Computed values

Within rev-vdW-DF2, cerussite (PbCO3) is found to have a volume of 14 Å³/atom. When PbCO3 (Pnma) is measured, the volume is 13.50 Å³/atom (diffraction). Within r2SCAN0, jalpaite Ag3CuS2 is found to have a volume of 19 Å³/atom. In experiments on Ag3CuS2 (I41/amd), the volume is 18.41 Å³/atom (diffraction). Within HSEsol, monoclinic Cu2SnS3 is found to have a volume of 20 Å³/atom. When it is measured, the volume is 20.11 Å³/atom (diffraction). orthorhombic NaMnF3 (#62) was studied in revPBE, where its volume equals 14 Å³/atom. Measurements on it find a volume of 12.76 Å³/atom (diffraction). Within r2SCAN+D3, orthorhombic Ag2Nb(S2)(P2S6) (#62) is found to have a volume of 21 Å³/atom. Experiment gives it a volume of 20.92 Å³/atom (diffraction). Within revTPSS, Tl2Hg3Se4 (C2/c) is found to have a volume of 28 Å³/atom. Measurements on it find a volume of 27.26 Å³/atom (293 K, diffraction). A15 Zr3Au (#223) was studied in DFT-LDA, where its volume equals 20 Å³/atom. In the lab, it shows a volume of 20.64 Å³/atom (diffraction). plattnerite (PbO2) was studied in BEEF-vdW, where its volume equals 15 Å³/atom. Experiment gives PbO2 (P42/mnm) a volume of 13.87 Å³/atom (diffraction). Heusler LiPd2Ge (#225) was studied in HSEsol, where its volume equals 13 Å³/atom. Within revPBE, orthorhombic La3CuO2S3 (#62) is found to have a volume of 20 Å³/atom. Measurements on it find a volume of 19.20 Å³/atom (diffraction). rock-salt UO was studied in r2SCAN+D3, where its volume equals 14 Å³/atom. When UO (Fm-3m) is measured, the volume is 14.89 Å³/atom (diffraction). Within BLYP, cubic double perovskite Sr2AlNbO6 is found to have a volume of 12 Å³/atom. Within GGA-PBEsol, rhombohedral Cr2(SO4)3 (#148) is found to have a volume of 12 Å³/atom. Experimentally, it has a volume of 12.30 Å³/atom (diffraction). monoclinic Tl2Hg3S4 (#15) was studied in GGA-PBE (remark: it relaxed far from the starting structure), where its volume equals 30 Å³/atom. In the lab, Tl2Hg3S4 (C2/c) shows a volume of 25.07 Å³/atom (293 K, diffraction). cubic TiBr4 was studied in r2SCAN-L, where its volume equals 37 Å³/atom. In experiments on it, the volume is 35.67 Å³/atom (diffraction). Within r²SCAN, Bi2I4O13 (P212121) is found to have a volume of 16 Å³/atom. Measurements on it find a volume of 15.62 Å³/atom (163 K, diffraction). rock-salt NaBr (#225) was studied in HSE, where its volume equals 27 Å³/atom. As measured, it has a volume of 26.64 Å³/atom (diffraction). Within revPBE+D3, orthorhombic Na3VB6O13 (#19) is found to have a volume of 11 Å³/atom. In experiments on it, the volume is 10.77 Å³/atom (273 K, diffraction). Within r²SCAN, orthorhombic PbBr2 is found to have a volume of 32 Å³/atom. In experiments on PbBr2 (Pnma), the volume is 30.34 Å³/atom (diffraction). Within PET-OMat (a learned potential that was trained on PBE), at its own relaxed structure and not DFT's, BeBr2 (Ibam) is found to have a volume of 36 Å³/atom. Experimentally, it has a volume of 26.77 Å³/atom (diffraction). perovskite LaRhO3 was studied in optB88-vdW, where its volume equals 13 Å³/atom. Experimentally, it has a volume of 12.43 Å³/atom (294 K, diffraction). Within r2SCANh, cubic EuTiO3 is found to have a volume of 12 Å³/atom. In the lab, EuTiO3 (Pm-3m) shows a volume of 11.91 Å³/atom (diffraction). orthorhombic Ba2SiO4 was studied in MS2, where its volume equals 16 Å³/atom. Measurements on it find a volume of 15.84 Å³/atom (diffraction). InBr3 (C2/m) was studied in r2SCAN0, where its volume equals 33 Å³/atom. Experiment gives it a volume of 30.33 Å³/atom (diffraction).